{"formula": "PbBr2", "sg": "P63mc", "case": "sheet, 3 layers", "xc": "LDA", "remark": "doubtful", "electron affinity [eV]": 4.50}
{"formula": "YAl3PN3", "sg": "Cm", "xc": "PBEsol", "hole mass (harmonic mean over directions) [m_e]": 0.405, "energy of mixing from YAl3N4 and YAl3P4 in the Cm structure [meV/atom]": -57.80}
{"formula": "ZrSi2-type HfSi2", "case": "(001) face, 3.6-Å-thick slab", "xc": "MACE-MPA-0 (machine-learned potential)", "surface energy [J/m²]": 1.64}
{"formula": "KCl", "case": "thin (001)-oriented layer, ca. 12 Å thick, outermost potassium exchanged for gold", "xc": "HSE06", "ionization potential [eV]": 7.55}
{"formula": "AgCuAl3", "sg": "P3m1, No. 156", "case": "Pb atom occupying an Ag lattice site, site fraction 1/6", "xc": "r²SCAN", "density of states within about 0.4 eV of the Fermi level [states/eV per atom]": 0.270}
{"formula": "Y2Ru2O7", "sg": "Fd-3m", "xc": "PBE", "density of states within about 0.4 eV of the Fermi level [states/eV per atom]": 0.648, "spin polarisation near the Fermi level [%]": -16.37, "largest spin moment on one atom [μB]": 0.301, "experiment": "ordered moment 1.36 μB (cubic pyrochlore, for Ru, neutron powder diffraction)"}
{"formula": "In5AlAs6", "sg": "Cm, No. 8", "xc": "PBEsol", "lattice constant a [Å]": 14.10, "lattice constant b [Å]": 4.254, "lattice constant c [Å]": 12.03}
{"formula": "InTe", "sg": "P63/mmc", "xc": "PBE+D3(BJ)", "volume [Å³ per atom]": 35.4, "experiment": "InTe (Fm-3m): volume 29.22 Å³/atom (diffraction)"}
{"formula": "2H-AgCoO2", "sg": "P63/mmc, No. 194", "case": "neutral vacant Co site, supercell size: 32 atoms", "xc": "HSE06", "theoretical widest gap near the Fermi level [eV]": 1.513, "theoretical gap between filled and empty levels [eV]": 1.513, "net spin moment of the cell [μB]": 3, "largest spin moment on one atom [μB]": 0.772}
{"formula": "Ga2AlN3", "sg": "Immm", "case": "(010) surface, 8.3 Å film", "xc": "PBEsol", "electron affinity [eV]": 3.68}
{"formula": "Hf3W3C5", "sg": "Cm, No. 8", "xc": "PBEsol", "density of states within about 0.4 eV of the Fermi level [states/eV per atom]": 0.350}
{"formula": "HfSSe", "sg": "P3m1, No. 156", "case": "two-dimensional (2D) nanosheet, number of layers: 1", "xc": "optB88-vdW", "ionization potential [eV]": 6.04}
{"formula": "TiPdSi", "sg": "F-43m, No. 216", "case": "(110) face, 10.3-Å-thick slab", "xc": "PBE", "ionization potential [eV]": 4.14}
{"formula": "zinc-blende GaAs", "sg": "F-43m, No. 216", "case": "(110) face, 14.2-Å-thick slab", "xc": "PBE", "mean distance to the nearest neighbour [Å]": 2.485, "distance between the film's outermost nuclei [Å]": 12.72, "shortest distance between two atoms [Å]": 2.465}
{"formula": "NaYBi", "sg": "I4/mmm, No. 139", "case": "(100) face, 9.6-Å-thick slab", "xc": "PBEsol", "theoretical band gap [eV]": 0.00}
{"formula": "VBrCl", "sg": "Cm, No. 8", "xc": "r2SCAN+D3(BJ)", "largest spin moment on one atom [μB]": 2.422}